Calculated properties

- MgHg$_{2}$ZnTe$_{4}$ [R3m, no. 160], R3m order with 10% unlike pairs: HSE06 ΔH$_{f}$ -0.5 eV atom⁻¹
- BiPSe$_{3}$ [P2$_{1}$/m, no. 11], on the lattice of BiAsSe3: evGW@r2SCAN theoretical minimum direct band gap 1.034 eV
- CoIn$_{2}$GeO$_{6}$ [R3, no. 146]: CHGNet 0.3.0 (machine-learned potential) Hill shear modulus 32.27 GPa, isotropic Young's modulus in the Voigt–Reuss–Hill (VRH) scheme 86.00 GPa, elastic stiffness c11 194.2 GPa, elastic stiffness c12 107.3 GPa, elastic stiffness c13 45.10 GPa, elastic stiffness c33 85.99 GPa
- Cr$_{3}$HfCN$_{3}$ [P4/mmm, no. 123]: HSE06 (remark: without LO-TO splitting) maximum zone-center phonon frequency (no LO-TO splitting) 747 1/cm
- MoAlOF$_{2}$ [P4/mmm, no. 123], on the lattice of MoInOF2: PBEsol density of states within about 0.2 eV of the Fermi energy 0.603 states/eV per atom, spin polarization P close to the Fermi level -15.62 %
- NiAuCu$_{3}$In [P$\bar{6}$m2, no. 187]: r2SCAN volume 14 Å³ per atom
- Ta$_{2}$VSnSe$_{8}$ [P3m1, no. 156], -1% uniaxial strain along [11-20]: optB88-vdW magnetic moment 0.1 μ_B/atom
- Sr$_{2}$Sc$_{2}$O$_{5}$ [Pbam, no. 55], at 6 GPa: SevenNet-0 (machine-learned potential) volume 14 Å³ per atom
- Ti$_{2}$Rh$_{2}$Co$_{2}$ZnAl [Pmmm, no. 47]: HSE06 theoretical bandgap 0.0 eV
- B19 TiAu [Pmma], at 2.5 GPa: PBEsol density of states within about 0.2 eV of the Fermi energy 0.959 states/eV per atom, Fermi-surface average of v$_{F}$ 3.226 10⁵ m/s, spin polarization P close to the Fermi level 6.55 %, maximum atom-resolved spin moment 0.395 μ_B [measured: TiAu (orthorhombic Pmma) at ambient pressure: ordered moment 0.15 μB (for Ti, neutron diffraction)]
- HfFe$_{4}$Zn$_{2}$Ge [P4/mmm, no. 123]: vdW-DF2 (remark: doubtful: it relaxed to a cell whose proportions differ from the given one's by over 8%) ΔH$_{f}$ 0.1 eV atom⁻¹
- Ba$_{3}$SrMg$_{4}$ [P4/mmm, no. 123]: PET-MAD-S 1.6 (machine-learned potential) ΔH$_{f}$ -0.1 eV atom⁻¹
- Hf$_{6}$CSb [R$\bar{3}$, no. 148]: MACE-MPA-0 (machine-learned potential) elastic stiffness c44 48.92 GPa, Poisson's ratio (Voigt–Reuss–Hill average) 0.307, longitudinal sound velocity v$_{l}$ (polycrystalline) 3.988 km s⁻¹, transverse wave speed c$_{T}$ in a polycrystalline solid 2.103 km s⁻¹, Debye temperature derived from elastic moduli 258.6 K
- manganese(II) hydride [I4/mmm, no. 139], at 5 GPa: PBEsol (remark: not the ground state) lattice parameter along the a axis 2.872 Å, c-axis length 3.979 Å, volumetric mass density 5.765 g/cm^3, average distance from each atom to its closest neighbor 1.747 Å, minimum first-shell distance around H 1.747 Å, first-shell H bond distance (max.) 1.747 Å
- magnesium gallium oxide [Pnma, no. 62]: SevenNet-0 (machine-learned potential) volume 10 Å³ per atom
- ReTe2Cl12 [P-1], +1.2% uniaxial strain along [001]: LDA magnetic moment 0.2 μ_B/atom